r2SCAN+rVV10 predicts that WB4 in P63/mmc has a unit cell dimension a of 2.946 Å and a c lattice constant of 10.949 Å.

vdW-DF2 predicts that LaB₆ in Pm-3m has a unit cell dimension a of 4.195 Å. As measured, LaB6 (Pm-3m) has a = 4.156 Å (cubic hexaboride).

HSEsol predicts that SrSn₂Se₄ in Fdd2 (remark: it relaxed far from the starting structure) has a unit cell dimension a of 20.952 Å, a cell length b of 20.928 Å and a c lattice constant of 15.089 Å. Measurements on it find a = 21.892, b = 21.893, c = 13.547 Å (293 K, diffraction, on the paper's own axes).

r2SCAN predicts that monoclinic double perovskite Sr₂YbNbO₆ has a unit cell dimension a of 5.786 Å, a cell length b of 5.833 Å, a c lattice constant of 10.013 Å and a beta of 125.09 deg. In the lab, it shows a = 5.79, b = 5.817 Å (295 K, neutron powder diffraction, on the paper's own axes).